{"compound": "In2AlGa3N6", "space_group": "Pm", "method": "PET-MAD-S 1.6+D3(BJ) (machine-learned potential)", "bulk modulus B_0 [GPa]": 176}
{"compound": "NaLiMnI3Br", "space_group": "P1", "method": "PET-OMat-S (machine-learned potential)", "bulk modulus B_0 [GPa]": 7}
{"compound": "Zr4GaC2P", "space_group": "P-6m2", "method": "PET-OMAD-S (machine-learned potential)", "bulk modulus B_0 [GPa]": 140}
{"compound": "Rb2Ga2Se3S", "space_group": "P1", "method": "PET-MAD-S 1.6 (machine-learned potential)", "bulk modulus B_0 [GPa]": 16}
{"compound": "Hf5TiN5", "space_group": "C2/m", "method": "DFT (PBEsol)", "bulk modulus B_0 [GPa]": 250}
{"compound": "AgZn2GaTe4", "space_group": "Pm", "method": "PET-MAD-S 1.6 (machine-learned potential)", "bulk modulus B_0 [GPa]": 44}
{"compound": "Ba6ZnHg2In3", "space_group": "Immm", "method": "r2SCAN meta-GGA", "bulk modulus B_0 [GPa]": 25}
{"compound": "SrMn2Si2", "space_group": "Fmmm", "method": "DFT (PBEsol)", "bulk modulus B_0 [GPa]": 80}
{"compound": "Ba4Si5Ge3", "space_group": "R3", "method": "PET-OMAD-S (machine-learned potential)", "bulk modulus B_0 [GPa]": 49}
{"compound": "Hf2Zr2VN5", "space_group": "C2/m", "method": "PET-OMat-S (machine-learned potential)", "bulk modulus B_0 [GPa]": 239}
{"compound": "CdHgZn2Se4", "space_group": "Pm", "method": "DFT (PBEsol)", "bulk modulus B_0 [GPa]": 56}
{"compound": "Sr3CaPt2Pd", "space_group": "R3m", "method": "PET-OMat-S (machine-learned potential)", "bulk modulus B_0 [GPa]": 42}
{"compound": "MnFe5PdNi3", "space_group": "P4mm", "method": "DFT (PBEsol)", "remark": "doubtful", "bulk modulus B_0 [GPa]": 202}
{"compound": "Ir4Al3Sn3", "space_group": "P2/m", "method": "PET-OMat-S (machine-learned potential)", "bulk modulus B_0 [GPa]": 150}
{"compound": "CuAu5Sn4", "space_group": "I4", "method": "PET-MAD-S 1.6 (machine-learned potential)", "bulk modulus B_0 [GPa]": 82}
{"compound": "SrNiCu2Ga4", "space_group": "R-3m", "method": "DFT (PBEsol)", "bulk modulus B_0 [GPa]": 78}
{"compound": "RhPtAl2", "space_group": "P4/mmm", "method": "SOGGA", "bulk modulus B_0 [GPa]": 215}
{"compound": "VPd3", "space_group": "Pm-3m", "method": "MEAM (force field)", "bulk modulus B_0 [GPa]": 221, "measured": "VPd3 (I4/mmm): bulk modulus = 180.3 GPa (ultrasonic sound velocities at 10 MHz)"}
{"compound": "Ti6In2N", "space_group": "P4/mmm", "method": "DFT (PBEsol)", "bulk modulus B_0 [GPa]": 138}
{"compound": "Co2Cu5", "space_group": "Immm", "method": "MEAM (force field)", "bulk modulus B_0 [GPa]": 158}
{"compound": "ZrTa2Ir2Ga2", "space_group": "R-3m", "method": "PET-OMat-S (machine-learned potential)", "bulk modulus B_0 [GPa]": 140}
{"compound": "K3RbCdP2", "space_group": "R3m", "method": "DFT (PBEsol)", "bulk modulus B_0 [GPa]": 17}
{"compound": "WNi2", "space_group": "P6/mmm", "method": "r2SCAN meta-GGA", "bulk modulus B_0 [GPa]": 278}
{"compound": "Zr3N2", "space_group": "Immm", "method": "PET-OMat-S (machine-learned potential)", "bulk modulus B_0 [GPa]": 174}
{"compound": "Hf2Sn", "space_group": "I4/mcm", "method": "DFT (PBEsol)", "bulk modulus B_0 [GPa]": 125}
{"compound": "Y2Pt6P", "space_group": "R-3m", "method": "DFT (PBEsol)", "bulk modulus B_0 [GPa]": 195}
{"compound": "FePt3Cu2", "space_group": "Cmmm", "method": "PET-OMat-S (machine-learned potential)", "bulk modulus B_0 [GPa]": 181}
{"compound": "Zn2HgS3", "space_group": "Cmc21", "method": "HSE06 hybrid DFT", "bulk modulus B_0 [GPa]": 69}
{"compound": "Cu4In4TeSe3S4", "space_group": "P1", "method": "r2SCAN meta-GGA", "bulk modulus B_0 [GPa]": 62}
{"compound": "Li2SnS2O", "space_group": "P1", "method": "MACE-MPA-0+D3(BJ) (machine-learned potential)", "bulk modulus B_0 [GPa]": 42}
{"compound": "AuN2Te", "space_group": "P-1", "method": "r2SCAN+D3(BJ)", "bulk modulus B_0 [GPa]": 11}
{"compound": "Ti3Ir2NiInAl2", "space_group": "Amm2", "method": "SevenNet-l3i5 (machine-learned potential)", "bulk modulus B_0 [GPa]": 153}